## orthorhombic Ni$_7$FeB$_4$ (space group #35)
r2SCAN+rVV10 results
net magnetization: 0.24 Bohr magnetons per atom

## monoclinic C$_6$H$_4$S$_4$ (space group #14), pressure: 1.5 GPa
PET-MAD-S 1.6+D3(BJ) (machine-learned potential) results
average volume per atom: 12.2 A^3/atom
experiment: C6H4S4 (P21/c) at ambient pressure: volume = 13.96 Å³/atom (150 K, diffraction)

## tetragonal Bi$_2$Sr$_5$OSe (space group #123)
DFT (r2SCAN) results
shear modulus (VRH average): 27.68 GPa
polycrystalline Young's modulus (Hill): 67.86 GPa
elastic tensor component C$_{11}$: 84.15 GPa
elastic tensor component C$_{12}$: 18.89 GPa
elastic tensor component C$_{13}$: 21.08 GPa

## monoclinic Ge$_6$Si$_5$C$_5$ (space group #8)
DFT (r2SCAN) results
formation energy: 0.53 eV per atom

## monoclinic Sn$_2$Cu$_2$Rb$_3$Cs (space group #6), under biaxial strain of +0.5% in the (010) plane
DFT (r2SCAN) results
average volume per atom: 40.0 A^3/atom

## orthorhombic lithium orthotantalate (space group #31), pressure: 7.5 GPa
hybrid DFT (HSE06) results
a-axis lattice constant: 6.768 Å
unit-cell parameter b: 5.765 Å
lattice parameter c: 4.016 Å
calculated density: 5.632 g/cc
mean nearest-neighbour (NN) spacing: 1.896 Å
distance from tantalum to the closest atom in its first coordination shell: 1.856 Å

## tetragonal Mn$_2$BaPAs (space group #107)
MACE-MPA-0 (machine-learned potential) results
shear modulus (VRH average): 45.58 GPa
polycrystalline Young's modulus (Hill): 114.9 GPa
elastic tensor component C$_{11}$: 131.7 GPa
elastic tensor component C$_{12}$: 48.62 GPa
elastic tensor component C$_{13}$: 58.58 GPa
elastic tensor component C$_{33}$: 125.3 GPa

## hexagonal Ni$_7$Ge (space group #187), under biaxial strain of +2.4% in the (0001) plane
DFT-PBEsol results
net magnetization: 0.32 Bohr magnetons per atom

## cubic InCuIrHf (space group #216)
PET-OMat-S (machine-learned potential) results
bulk modulus: 158 GPa

## tetragonal TiCu$_2$MgSe$_4$ (space group #82), in the MgCu$_2$TiS$_4$ lattice
hybrid DFT (HSE06) results
remark: doubtful
electron effective mass: 0.95 m0

## C28H26N4S4 (space group P-1), at 4.5 GPa
ωB97X results
theoretical band-gap energy: 4.41 eV

## ZrTi2PdNi3P4 (space group Pm), +3% biaxial strain in the (001) plane, other dimensions held
DFT-PBEsol results
theoretical band-gap energy: 0.00 eV

## tetragonal cesium tetrafluoromanganate(II) (space group #139)
PBEsol+DMFT results
highest long-lived on-site d-electron moment in the paramagnetic (PM) phase: 4.917 μB
max. instantaneous d moment: 4.925 μB

## Sc4In3N7 (space group I4/mmm), at 3 GPa
DFT (r2SCAN) results
reciprocal of the direction-averaged inverse hole effective mass: 0.501 m0
median ħω of optical transitions: 5.615 eV

## orthorhombic Zr$_2$Br$_5$Cl (space group #38)
r2SCAN+D3(BJ) results
theoretical min. direct gap: 0.539 eV

## monoclinic Sn$_2$ZrHfS$_8$ (space group #12)
DFT-PBEsol results
remark: doubtful: the result may have an error that comes from the set-up or the analysis
electron effective mass: 0.28 m0